Q: What does DFT (PBEsol) give for monoclinic ScTaO4 (Pc) (remark: doubtful)?
A: The directional harmonic mean hole mass ⟨1/m_h*⟩⁻¹ is 3.679 m_0.

Q: What does DFT (PBEsol) give for trigonal Zn2SSe (P3m1) (+0.75% biaxial strain in the (0001) plane)?
A: The directional harmonic mean hole mass ⟨1/m_h*⟩⁻¹ is 0.319 m_0, the E(ε) − E(0) is 0.777 meV per atom and the half-trace of the in-plane stress tensor (compression negative) is 1.050 GPa.

Q: What does DFT (r2SCAN) give for monoclinic Ga2AlBN4 (Cm) (remark: doubtful)?
A: The directional harmonic mean hole mass ⟨1/m_h*⟩⁻¹ is 0.654 m_0.

Q: What does MS2 give for 3R-WS2?
A: The directional harmonic mean hole mass ⟨1/m_h*⟩⁻¹ is 0.619 m_0.
As measured, WS2 (single layer, P63/mmc) has a hole mass of 0.39 m_e (monolayer, film, 300 K, parabolic fit of ARPES bands).

Task: estimate the r²SCAN+rVV10 result for monoclinic W2Mo2SSe7 (Pm) (+1.5% biaxial strain in the (001) plane).
Answer: directional harmonic mean hole mass ⟨1/m_h*⟩⁻¹ 0.782 m_0

Q: What does DFT (PBEsol) give for tetragonal LiZnPO4 (I-4) (+2% uniaxial strain along [001])?
A: The directional harmonic mean hole mass ⟨1/m_h*⟩⁻¹ is 2.715 m_0, the E(ε) − E(0) is 0.590 meV per atom and the uniaxial tensile stress (negative in compression) is 0.886 GPa.

Q: What does DFT (PBEsol) give for triclinic GaAlB2N4 (P1) (P1 order with 58% unlike pairs)?
A: The directional harmonic mean hole mass ⟨1/m_h*⟩⁻¹ is 2.027 m_0 and the relative energy taking the Cm atomic ordering with 54% unlike-species pairs as zero is -39.73 meV per atom.

Q: What does DFT (PBEsol) give for monoclinic CaZrTa2O8 (C2) (-1% biaxial strain in the (100) plane)?
A: The directional harmonic mean hole mass ⟨1/m_h*⟩⁻¹ is 1.957 m_0, the E(ε) − E(0) is 2.799 meV per atom and the half-trace of the in-plane stress tensor (compression negative) is -3.600 GPa.

Task: estimate the GFN1-xTB (tight binding) result for GeSnSi4N8 (P1) (-2.4% uniaxial strain along [100]) (remark: doubtful).
Answer: directional harmonic mean hole mass ⟨1/m_h*⟩⁻¹ 2.396 m_0

Q: What does DFT (PBE) give for cubic Zr4Co4Sb3As (P-43m)?
A: The directional harmonic mean hole mass ⟨1/m_h*⟩⁻¹ is 1.394 m_0, the G_Hill is 77.96 GPa, the Young's modulus E in the Hill approximation is 196.9 GPa, the elastic tensor component C11 is 266.1 GPa and the elastic tensor component C12 is 74.26 GPa.

Task: estimate the RPBE result for orthorhombic K2SbNbO6 (Pmm2) (-2% biaxial strain in the (100) plane).
Answer: directional harmonic mean hole mass ⟨1/m_h*⟩⁻¹ 1.196 m_0

Q: What does DFT (PBEsol) give for trigonal PbSiC2 (P3m1)?
A: The directional harmonic mean hole mass ⟨1/m_h*⟩⁻¹ is 0.318 m_0.

Task: estimate the DFT (PBEsol) result for monoclinic GeSi11 (Cm) (+1.2% biaxial strain in the (001) plane).
Answer: directional harmonic mean hole mass ⟨1/m_h*⟩⁻¹ 0.199 m_0

Task: estimate the GLLB-SC result for rhombohedral Cs2O (R-3m) (remark: doubtful).
Answer: directional harmonic mean hole mass ⟨1/m_h*⟩⁻¹ 3.477 m_0

Task: estimate the PW91 result for orthorhombic Nb2O5 (Pbam) (at 10 GPa).
Answer: directional harmonic mean hole mass ⟨1/m_h*⟩⁻¹ 1.698 m_0

Task: estimate the DFT (PBEsol) result for orthorhombic LaAlO3 (Imma) (+3.6% biaxial strain in the (001) plane, other dimensions held) (remark: doubtful).
Answer: directional harmonic mean hole mass ⟨1/m_h*⟩⁻¹ 1.762 m_0